Computed values

formula; symmetry; case; method; result; measured
PdSi (palladium silicide); P4/nmm; (001) surface plane, film thickness 10.1 Å; GGA-PBE; surface energy 0.95 J m-2; -
rutile-type SiO2; -; -; GGA-PBE; "a-axis length 4.236 angstrom; lattice constant c 2.690 angstrom"; a = 4.179, c = 2.665 Å (powder)
ScCd3 intermetallic; P63/mmc; -; r²SCAN+rVV10; DOS within ~0.2 eV of EF 0.553 states/eV per atom; -
Ga5In3P6AsSb; Cm; -; GGA-PBE; mixing energy relative to In8P6AsSb and Ga8P6AsSb in the Cm structure 20.28 meV/atom; -
AlGaIn2SbAs3; Cm; -; vdW-DF-C09; mixing energy relative to In2GaAlSb4 and In2GaAlAs4 in the R3m structure 0.956 meV/atom; -
Sc2GaAlO6 (scandium gallium aluminum oxide); R3; silicon on the gallium site, 1 of 4 replaced; r²SCAN; "calculated largest Eg near the Fermi energy 4.772 eV; calculated energy separation between the highest filled and lowest empty states 0.000 eV"; -
CdZnO2 (cadmium zinc oxide); P3m1; neutral interstitial fluorine atom, cell size N_atoms = 36; GGA-PBEsol; maximum change in position of a host atom 0.178 angstrom; -
Al4Hf3C6 (aluminum hafnium carbide); R-3m; neutral hafnium vacancy (site 2 of 2), 52 atoms per supercell, pure elements as reference; GGA-PBEsol; defect formation enthalpy ΔHf 9.81 eV; -